Computed values

tetragonal Rh2TiSn (I4/mmm, #139) by BEEF-vdW -> cell length a 4.168 Å, c 7.383 Å
filled skutterudite LaRu4P12 by r²SCAN+D3 -> bulk elastic modulus 180 GPa [experiment: bulk modulus = 172 GPa (filled skutterudite)]
antimonselite (Sb2Se3) by HSEsol -> E_form -0.28 eV atom⁻¹ [experiment: formation enthalpy = -127.7 kJ/mol (298 K)]
β-FeSO4 by B3LYP -> calculated lowest direct bandgap 3.94 eV
cubic MnGa4 (Im-3m, #229) by revPBE -> E_form -0.17 eV atom⁻¹
vacancy-ordered double perovskite Rb2SnBr6 (Fm-3m) by rev-vdW-DF2 -> cell length a 10.640 Å [experiment: a = 10.6 Å (J1_1 (K2PtCl6 type), diffraction)]
rock-salt HfN (Fm-3m) by r²SCANh -> isotropic shear modulus 169 GPa, Young's modulus (isotropic average) 425 GPa, effective isotropic Poisson ratio 0.256, second-order elastic constant C11 625 GPa, second-order elastic constant C12 123 GPa, second-order elastic constant C13 123 GPa [experiment: shear modulus = 202 GPa (cubic), Young's modulus = 530 GPa (fcc), Poisson's ratio = 0.25 (cubic), C11 = 679 GPa (rock salt), C12 = 119 GPa (295 K, neutron scattering)]
FeGe2 (I4/mcm) by DFT (LDA) -> Fe spin magnetic moment ms 1.08 μ_B [experiment: ordered moment = 1.2 μB (tetragonal Al2Cu type, for Fe)]
rutile CrO2 by r²SCAN+D4 -> Cr spin magnetic moment ms 1.82 μ_B
olivine Tm2ZnS4 by DFT (PBE) -> E_form -1.71 eV atom⁻¹
forsterite (Mg2SiO4) by r²SCAN+rVV10 -> second-order elastic constant C33 340 GPa, second-order elastic constant C44 85.7 GPa, second-order elastic constant C66 72.1 GPa
full-Heusler Co2FeGe by revPBE -> E_form -0.15 eV atom⁻¹ [experiment: formation enthalpy = -46.39 kJ/mol (powder, 298 K, high-temperature direct synthesis calorimetry)]
Cu2ZnSnSe4 (I-42m) by r²SCAN+D4 (remark: without LO-TO splitting) -> highest optical phonon frequency at Γ 231 1/cm [experiment: Cu2ZnSnSe4 (I-4): highest zone-centre phonon = 236 cm⁻¹ (powder, Raman)]
tetragonal CsInCl3 (I4/m, #87), lattice parameters and atomic positions from r2SCAN+rVV10 by r²SCAN+rVV10 with independent particles and HSE06's gap, where absorption reaches 1 per μm (remark: by direct transitions alone, 0.12 eV above the indirect gap) -> calculated optical gap 2.69 eV [experiment: optical gap = 3.0 eV (charge-ordered distorted double perovskite, 300 K, optical absorbance)]
cubic NaBa4Sb3O12 (Im-3m, #229) by r²SCANh -> cell length a 8.273 Å [experiment: a = 8.221 Å (cubic)]
marcasite-type RuP2 (Pnnm, #58) by optB86b-vdW -> E_form -0.64 eV atom⁻¹
β-LiGaO2, r²SCAN-relaxed geometry by r²SCAN with independent particles and HSE06's gap, where absorption reaches 1 per μm -> calculated optical gap 5.13 eV [experiment: optical gap = 5.6 eV (at an unstated temperature, on a sample made by ion exchange)]
orthorhombic In4Te3 (Pnnm, #58) by DFT (PBE) -> cell length a 13.041 Å, unit cell dimension b 16.104 Å, c 4.514 Å [experiment: a = 12.749 Å (single crystal, single-crystal X-ray diffraction, on the paper's own axes)]
orthorhombic GdPd (Cmcm, #63) by LAK -> Gd spin magnetic moment ms 7.20 μ_B
Ba2YbTaO6 (Fm-3m) by HSEsol -> average volume per atom 14.4 Å³ per atom [experiment: volume = 14.77 Å³/atom (diffraction)]
kesterite Cu2ZnGeS4 by HSE06+D3 -> average volume per atom 18.1 Å³ per atom
trigonal BiTeI (P3m1, #156) by DFT (PBE) (remark: of the electrons alone, at long wavelengths) -> refraction index 3.06, refractive index anisotropy (Δn) 1.09
alpha-FeP4, r²SCAN-relaxed geometry by LC-ωPBE -> calculated lowest direct bandgap 6.73 eV [experiment: band gap = 0.32 eV (monoclinic, 300 K, thermal gap, twice the resistivity activation energy, resistivity vs temperature)]
beta-NaFeO2-type LiGaSe2, r²SCAN-relaxed geometry by evGW0 -> calculated lowest direct bandgap 3.97 eV [experiment: band gap = 3.3 eV (powder, diffuse reflectance)]
zircon-type YAsO4, r²SCAN-relaxed geometry by CAM-B3LYP -> calculated lowest direct bandgap 9.37 eV
marcasite-type RuSb2 by AM05 -> cell length a 5.954 Å, unit cell dimension b 6.655 Å, c 3.167 Å [experiment: a = 5.951, b = 6.674, c = 3.179 Å (diffraction, on the paper's own axes)]
chalcopyrite CuAlS2 (I-42d, #122) by MS2 -> average volume per atom 18.3 Å³ per atom [experiment: volume = 18.38 Å³/atom (diffraction)]
T′-Nd2CuO4 (I4/mmm) by AM05 (remark: the same as without the splitting, since it is a metal in AM05) -> highest vibrational frequency at Γ including longitudinal-transverse optical splitting 507 1/cm
Tl (P63/mmc) by revTPSS -> isotropic shear modulus 8.06 GPa, Young's modulus (isotropic average) 22.5 GPa, effective isotropic Poisson ratio 0.398, second-order elastic constant C11 44.5 GPa, second-order elastic constant C12 34.7 GPa, second-order elastic constant C13 27.9 GPa [experiment: shear modulus = 2.67 GPa, Young's modulus = 15.3 GPa (single crystal, Hill average of measured single-crystal constants), Poisson's ratio = 0.45 (polycrystal, 295 K), C11 = 40.8 GPa (hexagonal, single crystal, 298 K, adiabatic), C12 = 35.4 GPa (single crystal, 300 K), C13 = 29.9 GPa (α-Tl, hcp)]
tetragonal Bi2O2Se (I4/mmm, #139), r²SCAN-relaxed geometry by r²SCAN with spin-orbit coupling (remark: by independent particles and with the shift to HSE06's gap, at long wavelengths) -> refraction index 3.41, refractive index anisotropy (Δn) 0.419
orthopyroxene-type MnGeO3 by hybrid DFT (HSE06) -> calculated band gap 2.81 eV
marcasite-type RuAs2, r²SCAN-relaxed geometry by HSE06 with spin-orbit coupling -> calculated lowest direct bandgap 1.55 eV